Simulation summary

rutile-type vanadium(II) fluoride was studied in r2SCAN+U, where its site magnetic moment (max.) equals 2.28 μ_B, its volume magnetization μ0M equals 0.00 T and its energy of the lowest non-ferromagnetic order relative to the ferromagnetic state equals -4 meV per magnetic atom. Within r2SCAN+U, monoclinic Fe2O(PO4) (No. 15) is found to have a site magnetic moment (max.) of 3.93 μ_B, a volume magnetization μ0M of 0.00 T and an energy of the lowest non-ferromagnetic order relative to the ferromagnetic state of -58 meV per magnetic atom. Experiment gives Fe2O(PO4) (Pnma) an ordered moment of 4.22 μB (for Fe, the larger of two iron sites, at 12.1 K). Within DFT-r2SCAN, tetragonal SrMnSn (No. 129) is found to have a site magnetic moment (max.) of 4.23 μ_B, a volume magnetization μ0M of 0.00 T and an energy of the lowest non-ferromagnetic order relative to the ferromagnetic state of -197 meV per magnetic atom. BaRu2O4 (Pmmn) was studied in DFT-r2SCAN (remark: the magnetic order is undecided), where its site magnetic moment (max.) equals 0.66 μ_B, its volume magnetization μ0M equals 0.00 T and its energy of the lowest non-ferromagnetic order relative to the ferromagnetic state equals 0.0 meV per magnetic atom. Within DFT-r2SCAN, monoclinic Ca4Gd4Ti4Ta3NbO28 (No. 10) is found to have a site magnetic moment (max.) of 6.83 μ_B, a volume magnetization μ0M of 0.00 T and an energy of the lowest non-ferromagnetic order relative to the ferromagnetic state of -1 meV per magnetic atom. Within r2SCAN+U, Nd2Mn2O7 (Cmc21) (remark: 4f moments left out) is found to have a site magnetic moment (max.) of 2.54 μ_B, a volume magnetization μ0M of 0.00 T and an energy of the lowest non-ferromagnetic order relative to the ferromagnetic state of -5 meV per magnetic atom. Within DFT-r2SCAN, cubic yttrium iridate (No. 227) is found to have a site magnetic moment (max.) of 0.50 μ_B, a volume magnetization μ0M of 0.18 T, a magnitude of the spin polarisation of the Fermi-level density of states of 88 % and an energy of the lowest non-ferromagnetic order relative to the ferromagnetic state of 7 meV per magnetic atom. Within DFT-r2SCAN, rhombohedral Mo3SBr3 (No. 148) is found to have a site magnetic moment (max.) of 0.39 μ_B, a volume magnetization μ0M of 0.00 T and an energy of the lowest non-ferromagnetic order relative to the ferromagnetic state of -8 meV per magnetic atom. Within r2SCAN+U, monoclinic K2Ni3TeO8 (No. 14) (remark: the magnetic order is undecided) is found to have a site magnetic moment (max.) of 1.66 μ_B, a volume magnetization μ0M of 0.24 T and an energy of the lowest non-ferromagnetic order relative to the ferromagnetic state of 0.0 meV per magnetic atom. Within SCAN, triclinic vanadium monoxide (No. 2) is found to have a site magnetic moment (max.) of 1.72 μ_B, a volume magnetization μ0M of 0.00 T and an energy of the lowest non-ferromagnetic order relative to the ferromagnetic state of -208 meV per magnetic atom. Within DFT-r2SCAN, cubic BaSrMgIrO6 (No. 216) is found to have a site magnetic moment (max.) of 1.10 μ_B, a volume magnetization μ0M of 0.00 T and an energy of the lowest non-ferromagnetic order relative to the ferromagnetic state of -78 meV per magnetic atom. Within r2SCAN+U, tetragonal NbWO5 (No. 85) is found to have a site magnetic moment (max.) of 0.32 μ_B, a volume magnetization μ0M of 0.00 T and an energy of the lowest non-ferromagnetic order relative to the ferromagnetic state of -33 meV per magnetic atom.